Computed values

r²SCAN run on PtOsZr2Sb2 (I-42d) finished: mean atomic volume = 21.4 A^3/atom
GGA-PBEsol run on Pd3BaGe2 (P6/mmm) finished: mean atomic volume = 19.2 A^3/atom
r²SCAN run on Ga7Rh2Co2Cr2 (R-3m) finished: mean atomic volume = 13.7 A^3/atom
HSE run on CaNaKSiS4 (P21) finished: mean atomic volume = 24.4 A^3/atom
r²SCAN run on Mg4Al3O (R-3m) finished: mean atomic volume = 16.5 A^3/atom
r²SCAN run on GaGe6As (I-42m) finished: mean atomic volume = 23.0 A^3/atom
r2SCAN+U run on lanthanum(III) tungstate (C2/c) finished: mean atomic volume = 15.2 A^3/atom
r²SCAN run on Hf2N2Te (P-3m1) finished: mean atomic volume = 16.4 A^3/atom
r²SCAN run on Y4CN (Imma) finished: mean atomic volume = 21.9 A^3/atom
vdW-DF-cx run on Re2SeS3 (P-1) finished: mean atomic volume = 18.8 A^3/atom
r2SCANh run on SiC (P6222) finished: mean atomic volume = 9.5 A^3/atom [expt.: SiC (27-layer polytype, R3m): volume = 10.34 Å³/atom (diffraction)]
r²SCAN run on SnIn2ZnP4 (P-42m) finished: mean atomic volume = 24.1 A^3/atom
r²SCAN run on Pd3ZnO7 (P-1) finished: mean atomic volume = 11.6 A^3/atom
HSE run on Hf3As4 (I-43d) finished: mean atomic volume = 19.0 A^3/atom
r²SCAN run on Mo4Nb3Sr3S14F3 (P-6) finished: mean atomic volume = 20.4 A^3/atom
r²SCAN run on Al2MgGeAs4 (I-4) finished: mean atomic volume = 23.7 A^3/atom
r²SCAN run on Ca4ZnSi7 (C2) finished: mean atomic volume = 20.4 A^3/atom
r2SCAN+rVV10 run on Y3BiMgSe3 (Pm-3m) finished: mean atomic volume = 25.7 A^3/atom
r2SCAN+rVV10 run on SnSb2Te4 (R3m) finished: mean atomic volume = 32.7 A^3/atom [expt.: SnSb2Te4 (R-3m): volume = 31.94 Å³/atom (diffraction)]
r2SCAN+rVV10 run on Zn2SiS4 (I-4) finished: mean atomic volume = 19.7 A^3/atom
HSE run on MgCu2SiSe4 (Pmn21) finished: mean atomic volume = 22.3 A^3/atom [expt.: volume = 21.98 Å³/atom (293 K, diffraction)]
r2SCAN+rVV10 run on antimony(III) selenide (P-3m1) finished: mean atomic volume = 27.6 A^3/atom [expt.: Sb2Se3 (Pnma): volume = 27.09 Å³/atom (diffraction)]
r2SCAN+rVV10 run on Bi3Pb (R-3m) finished: mean atomic volume = 34.3 A^3/atom
r2SCAN+rVV10 run on SnCd5Li6Sb4 (P1) finished: mean atomic volume = 23.2 A^3/atom
r²SCAN run on HfSbTe (P4/nmm) finished: mean atomic volume = 25.1 A^3/atom
r²SCAN run on KAsP2O7 (P-1), spin polarisation off finished: mean atomic volume = 16.2 A^3/atom
r2SCAN+U run on V2FeAgO7 (P-1) finished: mean atomic volume = 12.9 A^3/atom [expt.: volume = 12.93 Å³/atom (293 K, diffraction)]
optB86b-vdW run on GeSe (P21/m) finished: mean atomic volume = 23.4 A^3/atom [expt.: GeSe (Pnma): volume = 22.57 Å³/atom (diffraction)]
r²SCAN run on Cu2Sm3O6 (I4/mmm) finished: mean atomic volume = 12.9 A^3/atom
r²SCAN run on Hf2O13S3 (R-3c) finished: mean atomic volume = 13.2 A^3/atom
r²SCAN run on chromium dinitride (P63/mmc) finished: mean atomic volume = 7.8 A^3/atom
r²SCAN run on Ge4SiO4Te2Se4 (I-4) finished: mean atomic volume = 29.5 A^3/atom